DFT results

r2SCAN meta-GGA run on CaZnH4 (Cmcm) finished: volume = 12.1 Å³/atom
DFT (PBE) run on cubic Laves phase ZrW2 finished: volume = 18.7 Å³/atom; vs lab value: volume 18.51 Å³/atom (diffraction)
r²SCAN+U+rVV10 run on orthorhombic VPO4 (Cmcm) finished: volume = 10.6 Å³/atom; vs lab value: volume 10.65 Å³/atom (diffraction)
r2SCAN meta-GGA run on Rb2DyCuSe3 (P6_3/mmc) finished: volume = 28.6 Å³/atom
r2SCAN meta-GGA run on GdAuSi (P-6m2) finished: volume = 21.3 Å³/atom
r2SCAN meta-GGA run on Sr3Re2O9 (R-3m) finished: volume = 12.6 Å³/atom
HSE06 hybrid DFT run on K2YCuSe3 (P21/m) finished: volume = 28.7 Å³/atom
r2SCAN meta-GGA run on LuFeSi (Pnma) finished: volume = 16.8 Å³/atom
r2SCAN meta-GGA run on TlI3Cl6 (R-3) finished: volume = 40.2 Å³/atom
DFT (PBE) run on Li10Mn2O7 (C2) finished: volume = 9.3 Å³/atom
r2SCAN meta-GGA run on FeGa2 (Fmmm) finished: volume = 16.1 Å³/atom
r2SCAN meta-GGA run on monoclinic CaSi2O5 finished: volume = 10.0 Å³/atom; vs lab value: volume 10.00 Å³/atom (diffraction)